Computed values

* MnP-type nickel germanide: DFT (PBE) volume 13.9 A^3/atom; vs measured: volume = 13.40 Å³/atom (diffraction)
* orthorhombic ordered Ta$_{0.5}$Nb$_{0.5}$C (space group #51): DFT (r2SCAN) D(E) averaged from about 0.2 eV below to about 0.2 eV above E$_F$ 0.408 states/eV per atom
* rhombohedral ScTiH$_4$ (space group #166): DFT (PBEsol) D(E) averaged from about 0.2 eV below to about 0.2 eV above E$_F$ 0.330 states/eV per atom
* hexagonal CeAuSn (space group #186), -1% uniaxial strain along [0001]: DFT (PBEsol) spin polarization near the Fermi level 92.28 %, maximum local spin moment 0.854 μ_B, E$_{strain}$ 0.395 meV atom⁻¹, uniaxial stress σ (positive in tension) -0.599 GPa